LaRhS3 (001) (No. 62) was studied in r²SCAN, where its ionization potential equals 4.92 eV.
Within r²SCAN, the (011) surface of SrTi5O11 (P21/c) is found to have an ionization potential of 7.31 eV.
The (001) surface of RbAgSe4 (P212121) was studied in r²SCAN+rVV10, where its ionization potential equals 4.37 eV.
The (201) surface of rutile SnO2 (P42/mnm) was studied in r²SCAN, where its ionization potential equals 7.19 eV. Experimentally, SnO2 (rutile, P42/mnm) has an ionisation energy of 8.5 eV.
Mg3Ta2O8 (010) (No. 15) was studied in r²SCAN, where its ionization potential equals 6.85 eV.
LaAgO2 (01-12) (No. 166) was studied in r²SCAN, where its ionization potential equals 4.80 eV.
Within r²SCAN+rVV10, AgZnGaSe3 (310) (No. 20) is found to have an ionization potential of 5.83 eV.
The (110) surface of TiGe2O6 (C2/c) was studied in r²SCAN, where its ionization potential equals 7.91 eV.
CaSeO3 (100) (No. 14) was studied in r²SCAN, where its ionization potential equals 6.26 eV.
pyrite-type MgTe2 (100) was studied in r²SCAN, where its ionization potential equals 5.28 eV.
SrGeSe2 (010) (No. 14) was studied in r²SCAN, where its ionization potential equals 4.41 eV.
Within r²SCAN+rVV10, the (110) surface of MgSnP2 (I-42d) is found to have an ionization potential of 5.68 eV.